C15 TaCo2 (Fd-3m); PBE; energy of formation -0.22 eV/atom
Hf4C3N (Pm-3m); PBEsol; energy of formation -1.32 eV/atom
Mo2VC3 (P-6m2, No. 187); PBE; energy of formation -0.17 eV/atom
PdAuAgSn (R-3m); MACE-MPA-0 (machine-learned potential); energy of formation -0.19 eV/atom
PbZrSr2O6 (P4/mmm, No. 123); PBEsol; energy of formation -2.53 eV/atom
GaScMgC2 (P-4m2, No. 115); PBEsol; energy of formation 0.53 eV/atom
WNbO4 (I-4m2, No. 119); r²SCAN; energy of formation -2.35 eV/atom
Au7LiO4 (C2/m, No. 12); MACE-MPA-0 (machine-learned potential); energy of formation -0.27 eV/atom
CrMo5Zr2N8 (P2/m, No. 10); PBEsol; energy of formation -0.85 eV/atom
Li6SiWTe8 (P-42m, No. 111); PBE; energy of formation -0.50 eV/atom
VZrN2 (P4/mmm, No. 123); LDA (remark: doubtful: it includes the strain energy of another functional's geometry); energy of formation -1.63 eV/atom
Ni2SbBr (P-4m2); PET-OMat-S (machine-learned potential); energy of formation 0.07 eV/atom
Nb3Si4C5Ge2 (Cm); PBE (remark: doubtful: it includes the strain energy of another functional's geometry); energy of formation 0.06 eV/atom
VW3S8 (Imm2); r2SCAN+rVV10 (remark: doubtful: it includes the strain energy of another functional's geometry); energy of formation -0.99 eV/atom
In4C2Ge (R3m, No. 160); SCAN (remark: doubtful: it includes the strain energy of another functional's geometry); energy of formation 0.78 eV/atom
GeSc2Te4 (I-4m2); LDA; energy of formation -0.82 eV/atom
ordered Cs0.5Na0.5Cl (Cmcm, No. 63); SCAN (remark: doubtful: it includes the strain energy of another functional's geometry); energy of formation -2.16 eV/atom
SrCuF3 (P2/m); PET-MAD-S 1.6 (machine-learned potential) (remark: doubtful: it relaxed to a cell whose proportions differ from the given one's by over 8%); energy of formation -2.86 eV/atom
WTiSe2Te2 (P3m1); PET-MAD-S 1.6 (machine-learned potential) (remark: doubtful: it includes the strain energy of another functional's geometry); energy of formation -0.63 eV/atom
Nb2GaAsS4 (P-3m1, No. 164); PET-OMat-S (machine-learned potential); energy of formation -0.71 eV/atom
NiCoFe2 (P4/mmm, No. 123); MACE-MPA-0 (machine-learned potential); energy of formation 0.02 eV/atom
BiIn3Au8 (P-6m2, No. 187); PBEsol (remark: doubtful: it includes the strain energy of another functional's geometry); energy of formation 0.00 eV/atom
Hf2ZrV2O10 (R3m); vdW-DF (remark: doubtful: it includes the strain energy of another functional's geometry); energy of formation -3.00 eV/atom
Pt3Hf2S2Se8 (P-3m1, No. 164); LDA (remark: doubtful: it includes the strain energy of another functional's geometry); energy of formation -0.84 eV/atom
Mg3ZnGe2O8 (R-3m); AM05; energy of formation -2.10 eV/atom
CrLu2CaO6 (R-3, No. 148); PBEsol; energy of formation -2.89 eV/atom
PdIrGe (P4/nmm, No. 129); PBEsol; energy of formation -0.25 eV/atom
AgRbCsSbCl6 (F-43m, No. 216); TPSS; energy of formation -1.29 eV/atom
PtSnVSe6 (P3m1, No. 156); rev-vdW-DF2; energy of formation -0.42 eV/atom
Mn2LaBaO6 (P4/mmm, No. 123), in the ferromagnetic phase; LDA (remark: doubtful: it includes the strain energy of another functional's geometry); energy of formation -2.75 eV/atom
TaSiC2 (P-4m2, No. 115); PBE; energy of formation 0.20 eV/atom
2H-TaS2 (P63/mmc); PBE+D3(BJ); energy of formation -1.19 eV/atom; vs experiment: formation enthalpy = -354 kJ/mol (powder, Kubaschewski's thermochemical tables)